formula & symmetry & system & functional & remark & result & experimental value \\
\hline
Nb$_3$CoNi$_2$Si$_3$ & P3m1 & +1% isotropic strain within the (0001) plane & r²SCAN & doubtful: the average over energy may be far from the value at the Fermi level itself, and can even change the other way & density of states N(E) averaged over approximately E$_F$ ± 0.2 eV 0.471 states/eV per atom & - \\
Ti$_2$Co$_7$ & C2/m & - & r²SCAN & doubtful & density of states N(E) averaged over approximately E$_F$ ± 0.2 eV 0.888 states/eV per atom; spin polarization near E$_F$ -47.01 %; largest on-site spin moment 1.821 Bohr magnetons & - \\
Ti2Ir2Zn & P4/mbm & - & AM05 & - & density of states N(E) averaged over approximately E$_F$ ± 0.2 eV 0.759 states/eV per atom & - \\
Co$_2$Pd$_2$Si & Cmmm & - & r²SCAN & - & density of states N(E) averaged over approximately E$_F$ ± 0.2 eV 0.748 states/eV per atom; spin polarization near E$_F$ -59.83 %; largest on-site spin moment 1.737 Bohr magnetons & - \\
LuCuBi$_2$ & P4/nmm & - & r2SCAN+SOC & - & density of states N(E) averaged over approximately E$_F$ ± 0.2 eV 0.296 states/eV per atom & - \\
Sr2RhCoSi2 & P-4m2 & +3.6% biaxial strain in the (001) plane, other dimensions held & TM & - & density of states N(E) averaged over approximately E$_F$ ± 0.2 eV 0.683 states/eV per atom & - \\
Nb$_2$Mo$_5$ & R$\bar{3}$m & - & MS0 & - & density of states N(E) averaged over approximately E$_F$ ± 0.2 eV 0.479 states/eV per atom & - \\
Co$_2$B & I4/mcm & +1.2% isotropic strain within the (001) plane & r²SCAN & - & density of states N(E) averaged over approximately E$_F$ ± 0.2 eV 0.550 states/eV per atom; spin polarization near E$_F$ -61.00 %; largest on-site spin moment 1.458 Bohr magnetons & unstrained Co2B (I4/mcm): ordered moment 0.81 μB (single crystal, for Co, magnetometry) \\
Fe$_2$Ni$_7$ & P$\bar{6}$2m & +1.2% isotropic strain within the (10$\bar{1}$0) plane & GGA-PBEsol & - & density of states N(E) averaged over approximately E$_F$ ± 0.2 eV 0.936 states/eV per atom; spin polarization near E$_F$ -62.57 %; largest on-site spin moment 2.650 Bohr magnetons; elastic strain energy 3.411 meV/atom; average of the two in-plane principal stresses (tension taken as positive) 4.175 GPa & - \\
InGaAsSb & Pmmn & on the lattice of InAlAsSb & HSEsol & doubtful & density of states N(E) averaged over approximately E$_F$ ± 0.2 eV 0.304 states/eV per atom & - \\
VRu3 & I4/mmm & - & AM05 & - & density of states N(E) averaged over approximately E$_F$ ± 0.2 eV 1.132 states/eV per atom; avg. Fermi velocity v$_F$ 4.156 10⁵ m/s & - \\
ZrPdCuTl & F$\bar{4}$3m & - & r²SCAN & - & density of states N(E) averaged over approximately E$_F$ ± 0.2 eV 0.360 states/eV per atom; avg. Fermi velocity v$_F$ 5.220 10⁵ m/s & - \\
Sc$_6$AlSn & P4/mmm & +3% shear, axes [001] and [100] & r2SCAN-L & - & density of states N(E) averaged over approximately E$_F$ ± 0.2 eV 1.770 states/eV per atom; elastic strain energy 3.314 meV/atom; stress in shear 1.558 GPa & - \\
Y$_2$ZrIr$_3$ & P4/mmm & -2% isotropic strain within the (001) plane & LAK & doubtful & density of states N(E) averaged over approximately E$_F$ ± 0.2 eV 0.328 states/eV per atom & - \\
Mn$_2$CoGe & F$\bar{4}$3m & - & rev-vdW-DF2+SOC & doubtful & density of states N(E) averaged over approximately E$_F$ ± 0.2 eV 0.944 states/eV per atom; largest on-site spin moment 3.088 Bohr magnetons; largest absolute orbital contribution to an atom's magnetic moment 0.052 Bohr magnetons & - \\
ZnP2 & R3m & +1% biaxial strain in the (11-20) plane, other dimensions held & r²SCAN & - & density of states N(E) averaged over approximately E$_F$ ± 0.2 eV 0.312 states/eV per atom; avg. Fermi velocity v$_F$ 9.585 10⁵ m/s; elastic strain energy 1.751 meV/atom; average of the two in-plane principal stresses (tension taken as positive) 1.851 GPa & - \\